First-principles data

Compound & Symmetry & Case & Method & Remark & Result & measured \\
\hline
K$_{3}$NaAg$_{2}$SbBi & Pm & ordering with Pm symmetry, 48% of pairs unlike & DFT-PBEsol & - & volume 32.1 Å³ per atom & - \\
Ti3Pt2NiSi3 & Cm & - & DFT-PBEsol & - & energy relative to the Imm2 order 1.916 meV/atom & - \\
β-TeO2 & Pbca & -4.5% biaxial strain in the (001) plane & rev-vdW-DF2 & - & mean electron effective mass 0.47 electron masses & - \\
AcCuTeO$_{6}$ & P312 & - & SevenNet-l3i5 (machine-learned potential) & - & elastic constant C44 54.18 GPa; Poisson's ratio (Hill average) 0.337; longitudinal speed of sound in a polycrystal 5.031 km/s; transverse speed of sound in a polycrystal 2.494 km/s; elastic Debye temperature 346.4 K & - \\
α-WC & - & under biaxial strain of -0.75% in the (11$\bar{2}$0) plane & HSEsol & - & volume 10.0 Å³ per atom & unstrained WC (P-6m2): volume = 10.38 Å³/atom (diffraction) \\
C8H9N3O2Se2 & P-1 & - & HSE06+D3(BJ) & - & formation energy -0.01 eV per atom & - \\
Ag$_{2}$In$_{3}$Sn & C2/m & - & optB88-vdW & - & density of states within about 0.2 eV of the Fermi level 0.449 states/eV per atom & - \\
RbKHgTe & F-43m & - & DFT-HSE06 & - & formation energy -0.83 eV per atom & - \\
FrAg2CuTe2 & C2/m & - & GAM & doubtful: it relaxed to a cell whose proportions differ from the given one's by over 8% & transverse speed of sound in a polycrystal 1.112 km/s; elastic Debye temperature 106.1 K & - \\
Ti3ZrC4 & Cmmm & - & DFT-HSE06 & doubtful: it includes the strain energy of another functional's geometry & formation energy -0.95 eV per atom & - \\
KLiPb$_{2}$S$_{3}$ & Cm & - & DFT-r2SCAN & - & volume 30.0 Å³ per atom & - \\
Ge$_{3}$AsO$_{4}$F$_{3}$ & P1 & - & evGW@r2SCAN & - & computed smallest direct gap 7.205 eV & - \\